[DFT (r2SCAN)] CrZn (space group P4/nmm): DOS near E_F (about ±0.2 eV) = 0.678 states/eV per atom, average v_F = 2.910 10⁵ m/s
[PBEsol+SOC] tetragonal LuPt2Ni (space group P4/mmm): DOS near E_F (about ±0.2 eV) = 0.791 states/eV per atom, highest spin moment of any atom = 0.300 μ_B, maximum absolute m_orb over all atomic sites = 0.020 μ_B
[DFT (LDA)] monoclinic TaTe2 (space group C2/m): DOS near E_F (about ±0.2 eV) = 0.391 states/eV per atom
[DFT-PBEsol] tetragonal NpCuPO (space group P4/nmm), +1.6% uniaxial strain along [001]: DOS near E_F (about ±0.2 eV) = 1.355 states/eV per atom, spin polarization ratio near the Fermi energy = 94.79 %, highest spin moment of any atom = 2.688 μ_B, strain-induced change in total energy = 1.474 meV atom⁻¹, uniaxial normal stress (compression negative) = 2.262 GPa
[DFT (LDA)] orthorhombic ScGe2 (space group Cmcm), +1.12% shear strain between [100] and [001]: DOS near E_F (about ±0.2 eV) = 0.371 states/eV per atom, strain-induced change in total energy = 0.692 meV atom⁻¹, shear stress = 1.132 GPa
[DFT (r2SCAN)] orthorhombic Hf2Zr4RuSn2 (space group Amm2): DOS near E_F (about ±0.2 eV) = 0.947 states/eV per atom, G_Hill = 52.90 GPa, Hill-averaged Young's modulus = 138.2 GPa, ν_VRH = 0.306, longitudinal sound velocity v_l (polycrystalline) = 4.570 km s⁻¹, polycrystalline transverse sound velocity = 2.416 km s⁻¹
[LAK] TaHf2Cr4Mo (space group Pmmm): DOS near E_F (about ±0.2 eV) = 1.040 states/eV per atom
[WC] tetragonal YFeGa (space group P4/nmm), +2% biaxial strain in the (110) plane: DOS near E_F (about ±0.2 eV) = 0.745 states/eV per atom, strain-induced change in total energy = 8.371 meV atom⁻¹, average in-plane stress (tensile positive) = 3.383 GPa
[DFT-PBEsol] TiTaCo2Al4 (space group Pmm2), +1.5% biaxial strain in the (010) plane: DOS near E_F (about ±0.2 eV) = 0.489 states/eV per atom, strain-induced change in total energy = 5.163 meV atom⁻¹, average in-plane stress (tensile positive) = 3.760 GPa
[MS-B86bl] orthorhombic MnRhNiGa (space group Pmmm): DOS near E_F (about ±0.2 eV) = 0.342 states/eV per atom, average v_F = 4.877 10⁵ m/s, spin polarization ratio near the Fermi energy = 2.84 %, highest spin moment of any atom = 3.754 μ_B
[DFT-PBEsol] rhombohedral Pt3Te2 (space group R32), -0.75% biaxial strain in the (11-20) plane: DOS near E_F (about ±0.2 eV) = 0.309 states/eV per atom, strain-induced change in total energy = 1.210 meV atom⁻¹, average in-plane stress (tensile positive) = -1.275 GPa
[rev-vdW-DF2] monoclinic HfZr3N4 (space group C2/m), +1.5% uniaxial strain along [100]: DOS near E_F (about ±0.2 eV) = 0.321 states/eV per atom
[LDA (VWN)] Fe3Si (space group Fm-3m): DOS near E_F (about ±0.2 eV) = 1.084 states/eV per atom, average v_F = 1.707 10⁵ m/s, spin polarization ratio near the Fermi energy = 30.69 %, highest spin moment of any atom = 2.403 μ_B; vs expt.: ordered moment = 1.35 μB (DO3 ordered, for Fe, polarized neutron diffraction)
[vdW-DF3-opt1] tetragonal Na5CuN2 (space group I4/mmm), at 4 GPa: DOS near E_F (about ±0.2 eV) = 0.358 states/eV per atom
[DFT (r2SCAN)] trigonal MgCeNi2P2 (space group P-3m1): DOS near E_F (about ±0.2 eV) = 0.538 states/eV per atom
[hybrid DFT (HSE06)] hexagonal ScP (space group P-6m2), +3% uniaxial strain along [11-20], other dimensions held: DOS near E_F (about ±0.2 eV) = 0.066 states/eV per atom